Calculated properties

Task: estimate the revPBE result for B2 CuZr.
Answer: average DOS within approximately ±0.2 eV of the Fermi level 1.431 states/eV per atom, mean Fermi speed 2.861 10⁵ m/s and highest spin magnetic moment among all atomic sites 0.000 Bohr magnetons

Q: What does PBEsol give for CoVO₄ in Cmmm?
A: The average DOS within approximately ±0.2 eV of the Fermi level is 0.503 states/eV per atom.

Q: What does PBE give for C54 TiSi2 in Fddd (+3.6% biaxial strain in the (001) plane)?
A: The average DOS within approximately ±0.2 eV of the Fermi level is 0.358 states/eV per atom, the strain energy per atom is 33.00 meV per atom and the direction-averaged in-plane stress σ_ip (positive for tension) is 9.381 GPa.

Task: estimate the LDA result for rock-salt TiN in Fm-3m (+1.5% biaxial strain in the (001) plane).
Answer: average DOS within approximately ±0.2 eV of the Fermi level 0.401 states/eV per atom, mean Fermi speed 7.326 10⁵ m/s, strain energy per atom 9.654 meV per atom and direction-averaged in-plane stress σ_ip (positive for tension) 10.64 GPa

Q: What does RPBE give for Ti₂ZrMoSi₄ in Pm (under uniaxial strain of -3% in the [001] direction)?
A: The average DOS within approximately ±0.2 eV of the Fermi level is 0.596 states/eV per atom.

Task: estimate the SCAN result for HfWO4 in P4/mmm (+1.5% uniaxial strain along [001], other dimensions held).
Answer: average DOS within approximately ±0.2 eV of the Fermi level 0.713 states/eV per atom

Q: What does PBE give for Ru₅Pt in P6̄m2 ((0001) biaxial strain, ε = -0.75%)?
A: The average DOS within approximately ±0.2 eV of the Fermi level is 0.948 states/eV per atom, the strain energy per atom is 3.136 meV per atom and the direction-averaged in-plane stress σ_ip (positive for tension) is -4.646 GPa.

Q: What does LDA give for Nb₄AsP₃ in C2 (remark: doubtful)?
A: The average DOS within approximately ±0.2 eV of the Fermi level is 0.118 states/eV per atom.

Task: estimate the revPBE result for PtPdSi₂ in Pmn2₁ (under uniaxial strain of +2.4% in the [100] direction).
Answer: average DOS within approximately ±0.2 eV of the Fermi level 0.246 states/eV per atom, strain energy per atom 2.949 meV per atom and tension-positive uniaxial stress 2.527 GPa

Task: estimate the WC result for boron monoarsenide in Fm3̄m.
Answer: average DOS within approximately ±0.2 eV of the Fermi level 0.393 states/eV per atom, mean Fermi speed 12.26 10⁵ m/s and energy relative to zinc blende 850.0 meV per atom

Q: What does PBE give for Ni2MnGe in Fm-3m (on the lattice of Ni2MnSn)?
A: The average DOS within approximately ±0.2 eV of the Fermi level is 0.717 states/eV per atom, the mean Fermi speed is 3.992 10⁵ m/s, the spin polarisation in the vicinity of the Fermi level is -20.67 % and the highest spin magnetic moment among all atomic sites is 3.635 Bohr magnetons.

Task: estimate the WC result for PtPdNi2Ge4 in Pm (-2% biaxial strain in the (001) plane) (remark: doubtful: the average over energy may be far from the value at the Fermi level itself, and can even change the other way).
Answer: average DOS within approximately ±0.2 eV of the Fermi level 0.332 states/eV per atom

Q: What does PBE give for TaNbC₂ in P6̄m2 ((0001) biaxial strain, ε = -2.4%)?
A: The average DOS within approximately ±0.2 eV of the Fermi level is 0.769 states/eV per atom, the mean Fermi speed is 3.570 10⁵ m/s, the strain energy per atom is 26.68 meV per atom and the direction-averaged in-plane stress σ_ip (positive for tension) is -15.73 GPa.

Task: estimate the LDA result for face-centered cubic palladium.
Answer: average DOS within approximately ±0.2 eV of the Fermi level 2.075 states/eV per atom and mean Fermi speed 3.080 10⁵ m/s

Q: What does LDA give for In₂NAs in R3m ((0001) biaxial strain, ε = -3%)?
A: The average DOS within approximately ±0.2 eV of the Fermi level is 0.204 states/eV per atom, the strain energy per atom is 17.63 meV per atom and the direction-averaged in-plane stress σ_ip (positive for tension) is -4.500 GPa.

Task: estimate the PBE result for CoPtSi₂ in P4/mmm.
Answer: average DOS within approximately ±0.2 eV of the Fermi level 0.604 states/eV per atom and mean Fermi speed 5.070 10⁵ m/s

Task: estimate the LDA result for TaTiSi₂ in Cmmm.
Answer: average DOS within approximately ±0.2 eV of the Fermi level 0.517 states/eV per atom and mean Fermi speed 4.512 10⁵ m/s

Q: What does LDA give for TiNi₂Sb in P6₃/mmc (same cell size and shape as HfNi₂Sb)?
A: The average DOS within approximately ±0.2 eV of the Fermi level is 0.840 states/eV per atom.

Q: What does PBEsol give for CsCl-type AlRu?
A: The average DOS within approximately ±0.2 eV of the Fermi level is 0.796 states/eV per atom and the mean Fermi speed is 5.555 10⁵ m/s.

Task: estimate the PBE+SOC result for In₅Sn in R32 ((0001) biaxial strain, ε = +1%) (remark: doubtful: the k-mesh, or the interpolation on it, may be too coarse).
Answer: average DOS within approximately ±0.2 eV of the Fermi level 0.520 states/eV per atom

Task: estimate the LDA result for a sheet of PbGeS2Se2 (+1.6% biaxial strain in its plane).
Answer: average DOS within approximately ±0.2 eV of the Fermi level 0.288 states/eV per atom, strain energy per atom 5.541 meV per atom and mean normal membrane stress (tension positive) 1.417 N/m

Task: estimate the GFN1-xTB (tight binding) result for TiWS₃Se in P3m1 ((0001) biaxial strain, ε = +1.5%).
Answer: average DOS within approximately ±0.2 eV of the Fermi level 0.431 states/eV per atom, strain energy per atom 4.635 meV per atom and direction-averaged in-plane stress σ_ip (positive for tension) 2.792 GPa

Q: What does rev-vdW-DF2 give for Re2SSe3 in P3m1?
A: The average DOS within approximately ±0.2 eV of the Fermi level is 0.720 states/eV per atom.

Task: estimate the WC result for a sheet of TiSnTaSe6.
Answer: average DOS within approximately ±0.2 eV of the Fermi level 0.214 states/eV per atom

Task: estimate the r2SCAN+rVV10 result for In₄S₃Te₃ in C2/m.
Answer: average DOS within approximately ±0.2 eV of the Fermi level 0.107 states/eV per atom

Measurements on unstrained CuF2 (monoclinic distorted rutile, P21/c) find an ordered moment of 0.75 μB (for Cu, neutron powder diffraction).
Task: estimate the r2SCAN+D3(BJ)-ATM result for rutile copper difluoride in P4₂/mnm ((001) biaxial strain, ε = +2.4%).
Answer: average DOS within approximately ±0.2 eV of the Fermi level 0.207 states/eV per atom, spin polarisation in the vicinity of the Fermi level -100 % and highest spin magnetic moment among all atomic sites 0.780 Bohr magnetons

Task: estimate the PW91 result for Cu₂Al₃ in Immm (under uniaxial strain of +1.6% in the [100] direction).
Answer: average DOS within approximately ±0.2 eV of the Fermi level 0.347 states/eV per atom

Task: estimate the PBEsol result for Hg₂AsF in R3m (under 2 GPa).
Answer: average DOS within approximately ±0.2 eV of the Fermi level 0.219 states/eV per atom and mean Fermi speed 5.215 10⁵ m/s

Q: What does r2SCAN give for RuNiGaAl in P4mm ((001) biaxial strain, ε = -2%)?
A: The average DOS within approximately ±0.2 eV of the Fermi level is 0.335 states/eV per atom and the mean Fermi speed is 5.510 10⁵ m/s.

Q: What does PBE give for gold dioxide in I4₁/amd?
A: The average DOS within approximately ±0.2 eV of the Fermi level is 0.373 states/eV per atom.

Q: What does optB88-vdW give for CaLaBi2O6 in Fm-3m (on the lattice of CaLaTi2O6) (remark: doubtful)?
A: The average DOS within approximately ±0.2 eV of the Fermi level is 0.696 states/eV per atom.

Q: What does r2SCAN give for WMoN2 in P3m1 (-4.5% biaxial strain in the (0001) plane)?
A: The average DOS within approximately ±0.2 eV of the Fermi level is 0.610 states/eV per atom.